Within SOGGA, Sn3AuPd12 (P4/mmm, No. 123) (-1% uniaxial deformation along [001]) is found to have a volume per atom of 15 Å^3/atom. Within MACE-MPA-0 (machine-learned potential), Cd3BeTeSe3 (R3m, No. 160) is found to have a volume per atom of 28 Å^3/atom. Within MACE-MPA-0 (machine-learned potential), LiSb3O4Br2 (Amm2, No. 38) (-1% equibiaxial strain in (100)) is found to have a volume per atom of 18 Å^3/atom. In2SrO4 (I4/mmm, No. 139) was studied in PBEsol+D3(BJ), where its volume per atom equals 14 Å^3/atom. In the lab, In2SrO4 (Pnma) shows a volume of 13.10 Å³/atom (diffraction). YScAu2Cd2 (P4/mmm) (+1.5% biaxial strain in the (110) plane) was studied in DFT (r2SCAN), where its volume per atom equals 21 Å^3/atom. Within PET-MAD-S 1.6 (machine-learned potential), HgMg2Se2Te (Cmc2_1, No. 36) is found to have a volume per atom of 30 Å^3/atom. cubic CdSe (F-43m, No. 216) (+2.4% equibiaxial strain in (110)) was studied in bond-order (force field), where its volume per atom equals 28 Å^3/atom. As measured, unstrained CdSe (P63mc) has a volume of 28.05 Å³/atom (diffraction). Zn2SbTi3O8 (R-3m, No. 166) (+1% equibiaxial strain in (10-10)) was studied in DFT (r2SCAN), where its volume per atom equals 12 Å^3/atom. W5Ti4 (P-3m1, No. 164) was studied in MS-B86bl, where its volume per atom equals 16 Å^3/atom. Cu5Ti (F-43m, No. 216) (+1.5% uniaxial deformation along [110]) was studied in hybrid DFT (HSE06), where its volume per atom equals 13 Å^3/atom. Within PET-OMat-S (machine-learned potential), LaFeIrAsP (C222) is found to have a volume per atom of 18 Å^3/atom. Within SCAN+rVV10, 3R graphite (C) (+1.2% uniaxial deformation along [1-100]) is found to have a volume per atom of 9 Å^3/atom. In the lab, unstrained C (R-3m) shows a volume of 8.74 Å³/atom (diffraction). Within GFN1-xTB (tight binding), Ge5Si7C4 (Pm, No. 6) (pressure: 15 GPa) is found to have a volume per atom of 15 Å^3/atom. Within SCAN+rVV10, InAl3Sb3As (P3m1) is found to have a volume per atom of 29 Å^3/atom. ZrSnO3 (Amm2, No. 38) was studied in PET-OMat-S (machine-learned potential), where its volume per atom equals 15 Å^3/atom. Within N12, Cd2Hg3S2Se3 (Cm) (-1.2% biaxial strain in the (100) plane) is found to have a volume per atom of 27 Å^3/atom. Pt7Ti (I4/mmm, No. 139) was studied in EAM (force field), where its volume per atom equals 15 Å^3/atom. Within HSE12s, InAgSr (P-62m, No. 189) is found to have a volume per atom of 28 Å^3/atom. Within DFT (PBEsol), Sc2FeZn4Ge2 (I4/mmm) (spins ferromagnetic) is found to have a volume per atom of 16 Å^3/atom. Within DFT (r2SCAN), Al7As3Sb4 (R3) is found to have a volume per atom of 26 Å^3/atom. Ga5CuRu4 (P4/mmm, No. 123) was studied in SG4, where its volume per atom equals 13 Å^3/atom. Within DFT (PBEsol), WNb4B6 (Cmmm, No. 65) is found to have a volume per atom of 10 Å^3/atom. beta-cristobalite SiO2 (I-42d, No. 122) (-1.2% equibiaxial strain in (100)) was studied in DFT (r2SCAN), where its volume per atom equals 15 Å^3/atom. As measured, unstrained SiO2 (P3221) has a volume of 12.55 Å³/atom (diffraction). In5Ga3As5Sb3 (R3m) (-1.2% biaxial strain in the (0001) plane) was studied in CHGNet 0.3.0+D3(BJ) (machine-learned potential) (remark: doubtful: it relaxed to a cell whose proportions differ from the given one's by over 8%), where its volume per atom equals 28 Å^3/atom.